## Al₂B₃N₅ in I4̄m2, #119, Ga(B) defect (site 2 of 2), x_Ga = 16.7%
PBE0 results
computed widest band gap in the vicinity of the Fermi level: 4.721 eV
computed energy gap between occupied and unoccupied states: 4.721 eV

## La₂O₃ (lanthanum oxide) in C2/m, #12, N(O) defect (6-fold site), -1% biaxial strain in the (112̄0) plane, 1/18 doping
HSE06@PBE results
computed widest band gap in the vicinity of the Fermi level: 2.283 eV
largest single-site spin moment (m_max): 0.271 μB
measured: undoped La2O3 (P-3m1): band gap = 6.0 eV (approximate)

## scheelite-type CaMoO4 in I41/a, Lu substituting for Mo, 1 in 8
HSE06 results
computed widest band gap in the vicinity of the Fermi level: 2.374 eV
computed energy gap between occupied and unoccupied states: 0.986 eV
M_tot per cell: 3 μB
largest single-site spin moment (m_max): 0.596 μB
measured: undoped CaMoO4 (tetragonal scheelite, I41/a): band gap = 3.79 eV (powder, UV-vis diffuse reflectance)

## AlAs₄In₅P₂ in P3m1, #156, C(P) defect (next to 3 Al and 1 In), site fraction 1/8
r2SCAN+D3(BJ) results
computed widest band gap in the vicinity of the Fermi level: 0.570 eV
computed energy gap between occupied and unoccupied states: 0.000 eV

## CdClI, Br(Cl) defect in a sheet, site fraction 1/12
HISS results
computed widest band gap in the vicinity of the Fermi level: 4.398 eV
computed energy gap between occupied and unoccupied states: 4.398 eV

## TiAgF6 in P-1
HSE06 results
remark: doubtful
computed widest band gap in the vicinity of the Fermi level: 2.539 eV

## LiPdScSn in F4̄3m, #216, Ga(Sn) defect, site fraction 1/8
r²SCAN results
computed widest band gap in the vicinity of the Fermi level: 0.470 eV
computed energy gap between occupied and unoccupied states: 0.000 eV

## RbTlIn2I4 in P2/m, neutral I vacancy (next to 3 In, 1 Rb and 2 Tl), 32-atom cell
HISS results
computed widest band gap in the vicinity of the Fermi level: 1.704 eV
computed energy gap between occupied and unoccupied states: 0.732 eV
M_tot per cell: 1 μB
largest single-site spin moment (m_max): 0.145 μB

## CsCaAt3 in Cmcm, I substituting for At (4-fold site), 16.7% I
r2SCAN0 results
computed widest band gap in the vicinity of the Fermi level: 4.800 eV
computed energy gap between occupied and unoccupied states: 4.800 eV

## ordered CdSe₀.₅Te₀.₅ in Pmm2, #25
r²SCAN results
computed widest band gap in the vicinity of the Fermi level: 0.932 eV
computed energy gap between occupied and unoccupied states: 0.932 eV

## H4Pb2CuO4Cl2 in P4mm
GW (G0W0 from r2SCAN) results
computed widest band gap in the vicinity of the Fermi level: 3.522 eV
computed energy gap between occupied and unoccupied states: 3.522 eV

## As₂Be₂₅Te₂₇ in R3m, #160, dopants far apart
SCAN results
computed widest band gap in the vicinity of the Fermi level: 0.900 eV
computed energy gap between occupied and unoccupied states: 0.000 eV

## LiSrBi in Pnma
HSE06 results
computed widest band gap in the vicinity of the Fermi level: 1.075 eV
computed energy gap between occupied and unoccupied states: 1.075 eV

## AsS₂, free-standing 2D crystal
HSE06 results
computed widest band gap in the vicinity of the Fermi level: 2.635 eV
computed energy gap between occupied and unoccupied states: 2.635 eV

## AgGaS₅Zn₃ in P1, #1, Au(Zn) defect (site 1 of 6), site fraction 1/12
LDA results
computed widest band gap in the vicinity of the Fermi level: 1.230 eV
computed energy gap between occupied and unoccupied states: 0.000 eV

## ordered Ga₀.₅Al₀.₅Sb in I4̄2d, #122, Ti(Al) defect, site fraction 1/10
HSE06 results
computed widest band gap in the vicinity of the Fermi level: 1.258 eV
computed energy gap between occupied and unoccupied states: 1.258 eV
M_tot per cell: 1 μB
largest single-site spin moment (m_max): 1.005 μB

## Cd₆SSe₂Te₃ in Cm, #8
r2SCAN+D4 results
computed widest band gap in the vicinity of the Fermi level: 0.805 eV
computed energy gap between occupied and unoccupied states: 0.805 eV

## LiNb₃O₈ (lithium triniobate) in Cm, #8, Mg(Li) defect, site fraction 1/4
HSE06 results
computed widest band gap in the vicinity of the Fermi level: 3.155 eV
computed energy gap between occupied and unoccupied states: 0.000 eV
largest single-site spin moment (m_max): 0.159 μB
measured: undoped LiNb3O8 (P21/c): band gap = 3.71 eV (powder, diffuse reflectance)

## cubic Hf3N4 in I-43d, Y substituting for Hf, 1 in 12
mTASK results
computed widest band gap in the vicinity of the Fermi level: 1.874 eV
computed energy gap between occupied and unoccupied states: 0.000 eV
measured: undoped Hf3N4 (cubic Th3P4 type, I-43d): band gap = 1.8 eV (nearly direct; spectroscopy combined with theory, soft X-ray spectroscopy)

## Mg2GeO4 in Fd-3m
mBEEF results
computed widest band gap in the vicinity of the Fermi level: 4.090 eV
computed energy gap between occupied and unoccupied states: 4.090 eV
measured: Mg2GeO4 (spinel, Fd-3m): optical gap = 5.1 eV (film, spectroscopic ellipsometry)

## Cd3Zn3S2Se4 in Cm, Al substituting for Zn (site 2 of 3), 1 in 9
HSE06 results
computed widest band gap in the vicinity of the Fermi level: 1.956 eV
computed energy gap between occupied and unoccupied states: 0.000 eV

## tetragonal PdO in P42/mmc
HSE03 results
computed widest band gap in the vicinity of the Fermi level: 0.605 eV
computed energy gap between occupied and unoccupied states: 0.605 eV
measured: band gap = 1.0 eV

## Na2NiVF7 in Imma, neutral Ni vacancy, 44-atom cell
B1WC results
remark: not the ground state; doubtful
computed widest band gap in the vicinity of the Fermi level: 0.570 eV

## CrO₅P in Cc, #9, W(Cr) defect, site fraction 1/4
HSE06 results
computed widest band gap in the vicinity of the Fermi level: 2.315 eV
computed energy gap between occupied and unoccupied states: 2.315 eV
M_tot per cell: 4 μB
largest single-site spin moment (m_max): 1.670 μB